tetragonal zircon BiVO4 (I41/amd) by SCAN, Reuss's bound, as under hydrostatic pressure -> incompressibility 121 GPa [experiment: BiVO4 (C2/c): bulk modulus = 150 GPa]
AlCaN3Si (Cc, No. 9) by r²SCAN-L -> volume per atom 11.7 A^3/atom
Fe2Mo3O8 (P63mc) by PBE -> volume per atom 11.2 A^3/atom [experiment: volume = 11.20 Å³/atom (diffraction)]
half-Heusler HfPtSn by MACE-MPA-0 (a learned potential that was trained on PBE), at its own relaxed structure and not DFT's -> volume per atom 21.6 A^3/atom [experiment: volume = 20.94 Å³/atom (diffraction)]